- ordered Cd<sub>0.5</sub>Hg<sub>0.25</sub>Mg<sub>0.25</sub>S<sub>0.25</sub>Se<sub>0.75</sub> in Pm: HISS mean atomic volume 27 Å3/atom
- CN2OS2 in P212121: HSE06+D3(BJ) mean atomic volume 18 Å3/atom
- orthorhombic yttrium indium oxide, +0.8% equibiaxial strain in (010): r2SCAN+D3(BJ) mean atomic volume 13 Å3/atom [expt.: unstrained YInO3 (P63cm): volume 13.86 Å³/atom (diffraction)]
- yttrium disilicide in I4/mmm: DFT-LDA mean atomic volume 20 Å3/atom [expt.: YSi2 (P6/mmm): volume 17.71 Å³/atom (diffraction)]
- Ag1 Ga2 Sc3 in P4/mmm: DFT (PBEsol) mean atomic volume 19 Å3/atom
- In4Sn in C2/m, +0.75% biaxial strain in the (001) plane: HSE06 hybrid DFT mean atomic volume 27 Å3/atom
- Cl1 I1 K1 in P1: DFT (PBEsol) mean atomic volume 39 Å3/atom
- MoPt2-type VPt2 in Immm, +1% biaxial strain in the (001) plane: PET-MAD-S 1.6 (machine-learned potential) mean atomic volume 15 Å3/atom [expt.: unstrained VPt2 (Immm): volume 14.39 Å³/atom (diffraction)]
- Al1 Ga1 N1 Sb1 in R3m: PET-OMAD-S (machine-learned potential) mean atomic volume 18 Å3/atom
- ordered Cd<sub>0.6</sub>Zn<sub>0.4</sub>S<sub>0.2</sub>Se<sub>0.8</sub> in R3m: HSE06 hybrid DFT mean atomic volume 26 Å3/atom
- Hf2 Se3 Te3 Ti1 in P3m1, ε_[11-20] = +1.5%, uniaxial: r2SCAN+D3(BJ) mean atomic volume 27 Å3/atom
- Ag2 Au2 In1 La1 in Imm2: MACE-MPA-0 (machine-learned potential) mean atomic volume 22 Å3/atom
- Au1 S2 Y1 in R-3m: DFT-LDA mean atomic volume 25 Å3/atom
- Rb2InBiI6 in R-3: DFT (PBEsol) mean atomic volume 46 Å3/atom
- ZnGa2GeN4 in I-42m, +1.5% biaxial strain in the (001) plane: r2SCAN meta-GGA mean atomic volume 12 Å3/atom
- Ag1 Ga1 Pt1 Zn1 in P4mm: r2SCAN meta-GGA mean atomic volume 16 Å3/atom
- ZrPt2S6 in C2/m: HSE06+D3(BJ) mean atomic volume 19 Å3/atom
- Ga1 In2 Sb1 Te6 in Pm: rVV10 mean atomic volume 32 Å3/atom
- Be5 Pt1 in F-43m, -3.6% equibiaxial strain in (001): MS2 mean atomic volume 8 Å3/atom
- Hf2 S1 Se5 Ti1 in Cm, under an applied pressure of 1.5 GPa: SCAN+rVV10 mean atomic volume 23 Å3/atom
- As2 Bi1 Cs1 Zn4 in P4/mmm, ε_[001] = +2%, uniaxial: DFT (PBEsol) mean atomic volume 25 Å3/atom
- Hf4 Mg3 Zr2 in P-1, under an applied pressure of 3 GPa: SG4 mean atomic volume 22 Å3/atom
- V2 Zn3 in P-1: HISS (remark: doubtful) mean atomic volume 15 Å3/atom
- Co2 Rh1 Ti1 in I4/mmm, under an applied pressure of 4.5 GPa: HISS mean atomic volume 12 Å3/atom
- Ge2 N4 Sn1 in Imma, +1% equibiaxial strain in (010): r2SCAN meta-GGA mean atomic volume 11 Å3/atom
- YAu4Ag2 in I4/mmm: DFT-LDA mean atomic volume 18 Å3/atom
- ordered Mg<sub>0.25</sub>Zn<sub>0.75</sub>O in P-43m, under an applied pressure of 6 GPa: PET-MAD-S 1.6+D3(BJ) (machine-learned potential) mean atomic volume 11 Å3/atom
- Br2 S1 Sr2 in R-3m: HSE06+D3 mean atomic volume 33 Å3/atom
- Ca2Au3Ga in Pmm2: HSE06 hybrid DFT mean atomic volume 23 Å3/atom
- ordered Al<sub>0.25</sub>In<sub>0.75</sub> in P6<sub>3</sub>/mmc: vdW-DF-C09 mean atomic volume 24 Å3/atom
- KHIBr in P63mc: PET-OMat-S+D3(BJ) (machine-learned potential) mean atomic volume 40 Å3/atom
- Cr1 Hf4 in I4/m, under an applied pressure of 6 GPa: r2SCAN meta-GGA mean atomic volume 19 Å3/atom